Calculated properties

| compound | space group | system | theory | remark | result | observed |
|---|---|---|---|---|---|---|
| δ-AuSn | P63/mmc, hexagonal | - | PBEsol | - | electronic DOS in a window of about ±0.2 eV centered on the Fermi energy 0.317 states/eV per atom; average electron speed at the Fermi level 11.41 10⁵ m/s; free-carrier plasma energy averaged over all directions 7.387 eV; intraband plasma frequency ωp (E ∥ ab) 7.614 eV; c-axis Drude plasma frequency 6.910 eV; direction-averaged resistivity scaling figure of merit (ρ0λ) 10.84 10⁻¹⁶ Ω m² | - |
| GaAl3O6 | R3 | - | HSE06@PBE | - | calculated bandgap energy 6.7 eV | GaAl3O6 (alloy, R-3c): band gap 7.88 eV (film, XPS energy-loss onset) |
| cubic perovskite SrRuO3 | - | P = 5 GPa | r²SCAN | doubtful | volume per atom 12 Å³ per atom | SrRuO3 (Pnma) at ambient pressure: volume 12.08 Å³/atom (diffraction) |
| tetragonal Sr2HfSnO6 | P4/m, tetragonal | P = 4 GPa | HSE06@PBE | - | calculated minimum direct energy gap 6.000 eV | - |
| monoclinic Ti2IrNiSi2 | P21/m, monoclinic | [001] axis strained uniaxially by +0.75% | r²SCAN | doubtful: the average over energy may be far from the value at the Fermi level itself, and can even change the other way | electronic DOS in a window of about ±0.4 eV centered on the Fermi energy 0.611 states/eV per atom | - |
| trigonal HfZrTaO6 | P3m1, trigonal | - | PBE | - | enthalpy of formation -3.0 eV atom⁻¹ | - |
| cinnabar-type HgTe | - | - | PBE+D3 | without LO-TO splitting | highest phonon wavenumber at q = 0 (without LO–TO splitting) 162 cm⁻¹ | HgTe (zinc blende, F-43m): highest zone-centre phonon 116 cm⁻¹ (film, 1.5 K, resonant Raman scattering) |
| RbO3Br | R3m | - | PBEsol | - | hole eff. mass (directional harmonic avg.) 1.881 m_e | - |
| monoclinic ordered Zr0.25Ti0.75Si0.75Ge0.25 | Pm, monoclinic | - | r²SCAN | - | volume per atom 16 Å³ per atom | - |
| KSrZrNbO6 | F-43m | - | PBE0@PBE | - | calculated minimum direct energy gap 4.958 eV | - |
| In3PAs2 | P3m1 | - | PBE | - | enthalpy of formation -0.2 eV atom⁻¹ | - |
| hexagonal ReSeO6 | P6/mmm, hexagonal | - | LDA | doubtful | electronic DOS in a window of about ±0.4 eV centered on the Fermi energy 0.200 states/eV per atom | - |
| β-InSe | - | +1.5% biaxial (0001) strain at constant perpendicular cell length | PBE+D3(BJ) | - | calculated minimum direct energy gap 0.146 eV | InSe (P63/mmc): band gap 1.34 eV (as the energy of the lowest free exciton, at 17 K, by optical absorption, on a single crystal) |
| Y2GeSiO7 | Cm | -1.5% uniaxial strain along [001] | SevenNet-0 (machine-learned potential) | - | volume per atom 14 Å³ per atom | - |
| rhombohedral RbO3I | R3m, rhombohedral | - | LDA | - | direction-averaged optical dielectric constant 3.462; long-wavelength index of refraction (isotropic average) 1.861; birefringence (ne − no) -0.133 | - |
| Cs2CuInBr6 | Fm-3m | - | MACE-MPA-0 (machine-learned potential) | - | volume per atom 33 Å³ per atom | - |
| Na8InHg3Pb4 | P-6m2 | -1.5% biaxial strain in the (0001) plane | PBEsol+D3(BJ) | - | electronic DOS in a window of about ±0.4 eV centered on the Fermi energy 0.289 states/eV per atom | - |
| monoclinic ordered Sn0.5Ge0.5S2 | P2/m, monoclinic | [010]–[001] shear strain: +4.5% | PBE+D3(BJ) | - | mean NN distance 2.442 Å; shortest Sn–X distance (X in the first shell) 2.524 Å; maximum distance from Sn to its first-shell neighbors 2.587 Å | - |
| trigonal ordered Sc0.5In0.5N | P3m1, trigonal | - | PET-OMAD-S (machine-learned potential) | - | K0 139 GPa | - |
| trigonal CaGaGeH | P3m1, trigonal | +1% biaxial strain parallel to (0001) | PBE | - | a-axis lattice constant 4.197 Å; c lattice constant 4.764 Å; mass density 4.192 g/cc; shortest Ca–X distance (X in the first shell) 2.445 Å; maximum distance from Ca to its first-shell neighbors 2.445 Å; lattice strain perpendicular to the (0001) planes -0.594 % | unstrained CaGaGeH (P3m1): a = 4.151, c = 4.8 Å (diffraction) |
| GeSSe | - | two-dimensional structure | PBE | - | mean NN distance 2.495 Å; thickness excluding van der Waals radii 2.908 Å; a-axis lattice constant 3.540 Å; average Ge-site bond length (6 nearest neighbors) 2.509 Å | - |
| orthorhombic VTi2NbSi8 | Amm2, orthorhombic | fixed HfTi2NbSi8 cell | PBEsol | - | electronic DOS in a window of about ±0.4 eV centered on the Fermi energy 0.472 states/eV per atom | - |
| zinc-blende BeS | F-43m, cubic | [001] axis strained uniaxially by -1.5% | PBEsol | - | calculated bandgap energy 2.7 eV | unstrained BeS (F-43m): band gap 5.5 eV |
| hexagonal TiHI | P63/mmc, hexagonal | - | SevenNet-0 (machine-learned potential) | without LO-TO splitting | highest phonon wavenumber at q = 0 (without LO–TO splitting) 2576 cm⁻¹ | - |
| Nb7Co6 μ phase | - | +1.5% biaxial strain parallel to (0001) | PBE | - | a-axis lattice constant 5.047 Å; c lattice constant 25.78 Å; mass density 8.795 g/cc; mean NN distance 2.550 Å; shortest Co–X distance (X in the first shell) 2.457 Å; maximum distance from Co to its first-shell neighbors 3.039 Å | - |
| orthorhombic GeZrO4 | Cmmm, orthorhombic | - | PBEsol | - | calculated bandgap energy 1.3 eV | - |
| antifluorite Mg2Sn | Fm-3m, cubic | - | WC | - | K0 44 GPa | bulk modulus 41.3 GPa (single crystal, from measured single-crystal elastic constants) |
| monoclinic ordered Ge0.1Si0.9 | Cm, monoclinic | P = 3 GPa | PBEsol | doubtful | electron effective mass 0.26 m_e | - |
| HfZrO4 | P-4m2 | -1.2% biaxial strain in the (001) plane | GW (G0W0@PBE) | - | calculated bandgap energy 5.9 eV | - |
| IrSn4 | Ccce | +1.5% biaxial strain in the (001) plane, other dimensions held | PBE | - | calculated bandgap energy 0.0 eV | unstrained IrSn4 (I41/acd): band gap 0 eV (a metal, no gap) |
| orthorhombic AlOCl | Pmmn, orthorhombic | - | PBE+D3 | - | volume per atom 15 Å³ per atom | volume 16.71 Å³/atom (diffraction) |
| 3R-MoSe2 | R3m | +2% biaxial strain in the (0001) plane | r²SCAN | - | calculated minimum direct energy gap 1.422 eV | unstrained MoSe2 (P63/mmc): smallest direct gap 1.57 eV (300 K, A exciton transition energy, exciton binding not added) |